Calculated properties

According to PBEsol, Na$_{6}$GeO [P$\bar{6}$m2] has a volume per atom of 22.3 Å^3/atom.

According to rigid-ion Morse (force field), GeSi3O8 [C2/m] has a volume per atom of 8.6 Å^3/atom.

At the SevenNet-0 (machine-learned potential) level, K$_{2}$AgVSe$_{4}$ [Fddd] (-2% biaxial strain in the (001) plane) shows a volume per atom of 29.9 Å^3/atom. Measurements on unstrained K2AgVSe4 (Fddd) find a volume of 28.67 Å³/atom (diffraction).

At the LDA level, Si$_{2}$Al$_{3}$ [Immm] shows a volume per atom of 15.0 Å^3/atom.

According to LDA, SnCSi [C2/m] has a volume per atom of 16.4 Å^3/atom.

At the PBE level, ZrNb$_{3}$Si$_{4}$ [Pm] shows a volume per atom of 16.0 Å^3/atom.

According to PBE, Co3O4 [Fd-3m] (at 3 GPa) has a volume per atom of 9.3 Å^3/atom. Experiment gives Co3O4 (Fd-3m) at ambient pressure a volume of 9.43 Å³/atom (301 K, diffraction).

According to rigid-ion Morse (force field), rutile germanium dioxide has a volume per atom of 9.4 Å^3/atom. Measurements on GeO2 (P42/mnm) find a volume of 9.26 Å³/atom (diffraction).

At the PBEsol level, GeSi3 [P2/m] shows a volume per atom of 20.7 Å^3/atom.

According to PBE+D3(BJ), cubic Cs2NaAlCl6 [Fm-3m, No. 225] ((001) in-plane biaxial strain of -2%) has a volume per atom of 26.3 Å^3/atom.

At the PET-OMat-S (machine-learned potential) level, Sn$_{2}$GeSi [P3m1] (at 3 GPa) shows a volume per atom of 27.5 Å^3/atom.

At the PET-OMat-S (machine-learned potential) level, TiMoSi$_{4}$ [F222] (+4.5% uniaxial strain along [001]) shows a volume per atom of 14.1 Å^3/atom.